{"formula": "tetragonal NbRh", "sg": "P4/mmm", "xc": "PBEsol", "heat of formation [eV per atom]": -0.43}
{"formula": "tetragonal SrMgSe₂(1 1 0) surface", "sg": "P4/mmm", "case": "thickness t = 5.9 Å", "xc": "PET-OMAD-S (machine-learned potential)", "specific surface energy [J/m2]": 0.27}
{"formula": "monoclinic ordered Ta₀.₅Nb₀.₅C(1 0 0) surface", "sg": "C2/m", "case": "thickness t = 15.7 Å", "xc": "PBEsol", "WF [eV]": 4.05}
{"formula": "H2NiSO5", "sg": "C2/c", "xc": "PBE", "lattice parameter a [Å]": 6.760, "lattice constant b [Å]": 7.814, "c-axis lattice parameter [Å]": 7.493, "lab value": "a = 6.829, b = 7.605, c = 7.463 Å (monoclinic kieserite type (alpha), single crystal, 293 K, C2/c setting, single-crystal XRD, on the paper's own axes)"}
{"formula": "hexagonal WSeTe", "sg": "P6₃mc", "case": "-1.5% biaxial strain in the (0001) plane", "xc": "PBE+D3(BJ)", "lattice parameter a [Å]": 3.336, "c-axis lattice parameter [Å]": 13.32}
{"formula": "tetragonal GaNbO₄", "sg": "I4̄m2", "xc": "BLYP", "remark": "doubtful: it includes the strain energy of another functional's geometry", "heat of formation [eV per atom]": -2.29}
{"formula": "orthorhombic TiSnO₄(0 1 0) surface", "sg": "Cmmm", "case": "thickness t = 10.1 Å", "xc": "PBEsol", "theoretical smallest direct gap [eV]": 1.318}
{"formula": "zinc-blende CdTe(1 1 0) surface", "case": "thickness t = 4.7 Å", "xc": "PBEsol+D3(BJ)", "electron affinity χ [eV]": 3.29, "lab value": "CdTe (zinc blende, F-43m): electron affinity 4.28 eV (300 K)"}
{"formula": "A7 Sb(0001) surface", "case": "thickness t = 7.4 Å", "xc": "PBEsol", "mean distance to the closest neighbouring atom [Å]": 2.911, "film thickness t from the outermost nuclear positions [Å]": 5.216, "closest atom–atom distance [Å]": 2.911}
{"formula": "HfSnO4", "sg": "Pmn21", "case": "neutral O vacancy (next to 3 Sn), 24-atom cell", "xc": "HSE06@PBE", "theoretical largest gap near EF [eV]": 1.703, "theoretical HOMO-LUMO gap [eV]": 1.703}
{"formula": "Ti3NbCN3", "sg": "R3m", "case": "Mn substituting for Ti (site 1 of 3), 1 in 12", "xc": "r2SCAN", "electronic density of states near the Fermi level (within about 0.4 eV) [states/eV per atom]": 0.364, "electron spin polarization in an energy window around EF [%]": -0.63, "net μ_spin per cell [Bohr magnetons]": 3.922, "highest spin moment of any atom [Bohr magnetons]": 3.631}
{"formula": "tetragonal SnSi₂Ge₃", "sg": "I4̄m2", "case": "substitutional gallium impurity at the silicon site, 25% Ga doping, +1% biaxial strain in the (001) plane", "xc": "PBEsol", "theoretical HOMO-LUMO gap [eV]": 0.000}
{"formula": "SnGe3O8", "sg": "Cmmm", "case": "neutral O vacancy (site 2 of 3), 24-atom cell", "xc": "PBE", "mean radial displacement of the defect's first coordination shell (positive outward) [Å]": 0.013, "displacement d_max of the most displaced host atom [Å]": 0.163}
{"formula": "romarchite (SnO)", "xc": "MACE-MPA-0 (machine-learned potential)", "remark": "doubtful: it includes the strain energy of another functional's geometry", "heat of formation [eV per atom]": -1.40, "lab value": "formation enthalpy -68.4 kcal/mol (single crystal, 298 K)"}
{"formula": "monoclinic HfO₂(0 0 1) surface", "case": "thickness t = 7.8 Å", "xc": "PBEsol", "ionization potential [eV]": 7.25}
{"formula": "orthorhombic Fe₂Co(0 1 0) surface", "sg": "Fmmm", "case": "thickness t = 4.0 Å", "xc": "PBEsol", "mean distance to the closest neighbouring atom [Å]": 2.359, "film thickness t from the outermost nuclear positions [Å]": 1.945, "closest atom–atom distance [Å]": 2.289}